orthorhombic Rb2VCl3F (space group Immm, No. 71) (ε_[001] = +2.4%, uniaxial) was studied in DFT-HSE06 (remark: not the ground state), where its atomic volume equals 26.2 Å3/atom.
tetragonal Ga4NP2Sb (space group P-4m2, No. 115) was studied in TPSS, where its atomic volume equals 19.8 Å3/atom.
Ta2SiGe (space group P2/m) was studied in r2SCAN+SOC, where its atomic volume equals 16.1 Å3/atom.
Within vdW-DF2, rhombohedral silver thioaluminate (space group R-3m, No. 166) is found to have an atomic volume of 21.3 Å3/atom. As measured, AgAlS2 (P3m1) has a volume of 18.14 Å³/atom (diffraction).
trigonal B2NP (space group P3m1, No. 156) (pressure: 8 GPa) was studied in DFT-PBEsol, where its atomic volume equals 8.4 Å3/atom.
Within DFT-PBEsol, orthorhombic dibarium stannate (space group Fddd, No. 70) is found to have an atomic volume of 19.7 Å3/atom. As measured, Ba2SnO4 (I4/mmm) has a volume of 16.17 Å³/atom (diffraction).
Within MACE-MPA-0 (machine-learned potential), monoclinic Ag3Cd2BiO6 (silver cadmium bismuth oxide) (space group C2/m, No. 12) ((010) in-plane biaxial strain of -2%) is found to have an atomic volume of 16.3 Å3/atom.
Within PET-OMAD-S (machine-learned potential), trigonal ZrSc2Al9 intermetallic (space group P-3m1, No. 164) is found to have an atomic volume of 16.9 Å3/atom.
Within DFT-r2SCAN, tetragonal TaNi intermetallic (space group P4/nmm, No. 129) is found to have an atomic volume of 14.3 Å3/atom.
Within DFT-PBEsol, Ba2As (space group Fm-3m) is found to have an atomic volume of 38.4 Å3/atom. Experimentally, Ba2As (I4/mmm) has a volume of 38.07 Å³/atom (diffraction).
rhombohedral Sr2BiI (strontium bismuth iodide) (space group R-3m, No. 166) was studied in r2SCAN+D3(BJ)-ATM, where its atomic volume equals 40.5 Å3/atom.
Within PET-OMAD-S (machine-learned potential), orthorhombic ScRhZn2Cd2 intermetallic (space group Imm2, No. 44) is found to have an atomic volume of 16.4 Å3/atom.